First-principles data

At the RPBE level, MnFeNi2 [Pmmm] (-1% biaxial strain in the (100) plane) shows a net spin moment of 1.87 μB per atom.
According to PBE, TiSnS3Se [P3m1] has a theoretical Eg of 0.16 eV.
At the PBE level, c-hafnium(IV) nitride (+2% biaxial strain in (111), no Poisson relaxation) shows a nearest-neighbor distance averaged over all atoms of 2.188 Å, a shortest center-to-vertex distance in the N coordination polyhedron of 2.185 Å and a d_max from N to its first coordination shell of 2.703 Å.
According to PBEsol, Hf2ZrSnO8 [Pmm2] has a cell volume per atom of 11.1 Å³ per atom.
According to PBEsol, trigonal Al1 Ga1 In2 O4 [P3̄m1, #164] (remark: doubtful) has a G_VRH of 85.08 GPa, a VRH-averaged elastic modulus E of 214.5 GPa, an elastic constant C11 of 283.0 GPa, an elastic constant C12 of 84.29 GPa, an elastic constant C13 of 51.15 GPa and an elastic constant C33 of 413.7 GPa.
Experiment gives unstrained ZrSiO4 (phase not stated) a band gap of 6.5 eV. At the HSE06@PBE level, orthorhombic ZrSiO₄ (zirconium silicate) [Cmmm, #65] (constrained to the ZrGeO₄ lattice) shows a theoretical Eg of 3.26 eV.
According to PBE, monoclinic N2 O1 Zr2 [Cc, #9] (constrained to the Ti₂N₂O lattice) (remark: doubtful) has an electron band mass of 0.77 m_e.
Experimentally, unstrained Au4 Cr1 (Au4X structure, I4/m) has an ordered moment of 3.2 μB (for Cr, literature magnetic measurement). At the PBEsol level, tetragonal Au4 Cr1 [I4/m, #87] (constrained to the TiAu₄ lattice) shows a D(E) averaged from about 0.2 eV below to about 0.2 eV above EF of 0.510 states/eV per atom, a DOS spin polarization near EF of 29.77 % and a maximum local spin moment of 3.513 μB.